| Compound | Space group | Case | Functional | Remark | Atomic volume [Å³/atom] | lab value |
|---|---|---|---|---|---|---|
| Hf2MoCN2 | P3m1 | -1.5% biaxial strain in the (0001) plane | GGA-PBEsol | - | 10.9 | - |
| ZrNiP | P-62m | - | SevenNet-l3i5 (machine-learned potential) | - | 14.5 | - |
| KYSn2O6 | I-42m | - | GGA-PBEsol | - | 12.8 | - |
| Sc2InN3 | P4/mmm | uniaxial strain ε = +3% along [001] | GGA-PBEsol | - | 11.8 | - |
| Mn2HgSeTe2 | P3m1 | - | GGA-PBEsol | not the ground state | 29.6 | - |
| In7Te10 | R32 | - | PET-OMat-S (machine-learned potential) | - | 39.1 | volume 35.52 Å³/atom (diffraction) |
| GeSn4S2Te3 | I4mm | - | GGA-PBEsol | - | 27.5 | - |
| PbCaHf2O6 | P4/mmm | - | MACE-MPA-0 (machine-learned potential) | - | 14.1 | - |
| half-Heusler LiAlGe | - | - | MACE-MPA-0 (machine-learned potential) | - | 17.9 | volume 17.81 Å³/atom (293 K, diffraction) |
| KNaMnO3 | Cmcm | - | PBE+U | - | 14.4 | - |
| ordered CdS0.5Te0.5 | P-4m2 | - | MACE-MPA-0 (machine-learned potential) | - | 31.1 | - |
| silica (SiO2) | Ima2 | - | non-SCC DFTB (tight binding) | - | 16.8 | SiO2 (P3221): volume 12.55 Å³/atom (diffraction) |
| Ta | Im-3m | - | GGA-PBEsol | - | 17.6 | volume 18.06 Å³/atom (diffraction) |
| HfTi2N3 | C2/m | (001)-plane biaxial strain: -1.5% | GGA-PBE | - | 10.2 | - |
| TaWCr2N2 | P4mm | - | PET-OMat-S (machine-learned potential) | - | 11.0 | - |
| ordered LiCl0.5I0.5 | P4mm | - | PBE+D3(BJ) | - | 22.3 | - |
| YGaN2 | P3m1 | pressure: 3 GPa | r²SCAN | - | 14.5 | - |
| GeHf5N8 | I-4 | (001)-plane biaxial strain: -0.75% | PET-OMat-S (machine-learned potential) | - | 14.7 | - |
| Sr2ZrHfO6 | P4mm | - | GGA-PBEsol | - | 14.0 | - |
| Zn4Sn2SiGeO12 | R3 | - | rigid-ion Morse (force field) | - | 10.0 | - |
| AuCuSnBi | P3m1 | - | PW91 | - | 23.0 | - |
| Ag2NiSn | Pmmn | pressure: 20 GPa | SevenNet-0 (machine-learned potential) | - | 15.0 | - |
| PbZrO3 | Amm2 | at 1.5 GPa | MACE-MPA-0 (machine-learned potential) | - | 15.1 | PbZrO3 (Amm2) at ambient pressure: volume 14.36 Å³/atom (diffraction) |
| K2BiAsSnS6 | P3 | (0001)-plane biaxial strain: +1% | DFT-LDA | - | 25.5 | - |
| lutetium fluoride (LuF3) | P-3m1 | pressure: 12 GPa | LAK | doubtful | 12.2 | - |
| SnSi2 | Imm2 | - | SevenNet-l3i5 (machine-learned potential) | - | 25.3 | - |
| α-germanium telluride | R3m | (0001)-plane biaxial strain: -2.4% | DFT-LDA | - | 25.4 | unstrained GeTe (Fm-3m): volume 27.27 Å³/atom (diffraction) |
| FeRu | Pm-3m | (001)-plane biaxial strain: +2% | CHGNet 0.3.0 (machine-learned potential) | - | 12.7 | - |
| silver chromium disulfide (AgCrS2) | R3m | - | PW91 | - | 18.6 | volume 17.93 Å³/atom (4 K, diffraction) |
| NbS2 | P63/mmc | - | DFT-LDA | - | 17.7 | - |
| InPbSi | P63/mmc | pressure: 1 GPa | GGA-PBEsol | - | 23.4 | - |
| In3GaPAs3 | Pmm2 | - | PBE+D3(BJ) | - | 26.3 | - |